First-principles data

4H-germanium (P6₃/mmc, #194), biaxial ε_∥ = +0.75%, (10-10) plane
functional: Tersoff (force field)
volume per atom: 22.9 Å3/atom
experiment: unstrained Ge (Fd-3m): volume = 22.64 Å³/atom (298 K, diffraction)

SnGe₅N₈ (R-3m, #166), biaxial ε_∥ = -0.8%, (11-20) plane
functional: DFT-PBEsol
volume per atom: 10.4 Å3/atom

LiAg₂O₆ (lithium silver oxide) (P321, #150)
functional: SevenNet-0 (machine-learned potential)
remark: doubtful: it relaxed to a cell whose proportions differ from the given one's by over 8%
volume per atom: 10.5 Å3/atom

zirconium germanate (P-4m2, #115)
functional: MACE-MPA-0 (machine-learned potential)
volume per atom: 11.0 Å3/atom
experiment: ZrGeO4 (I41/a): volume = 10.41 Å³/atom (diffraction)